Task: estimate the MACE-MPA-0 (machine-learned potential) result for Ga4Al2N3P3 [Cm, No. 8] (-3% biaxial strain in the (100) plane).
Answer: energy relative to the unstrained cell 11.96 meV/atom and mean in-plane stress, positive in tension -4.121 GPa

Task: estimate the GGA-PBE result for AgSbO3 [R-3, No. 148] (on the lattice of NaSbO3) (remark: doubtful: the gap is so narrow that the bands may be crossed or inverted).
Answer: computed band gap 0.04 eV
In the lab, unstrained AgSbO3 (ilmenite, R-3) shows a band gap of 2.5 eV (ceramic, 300 K, spectroscopic ellipsometry).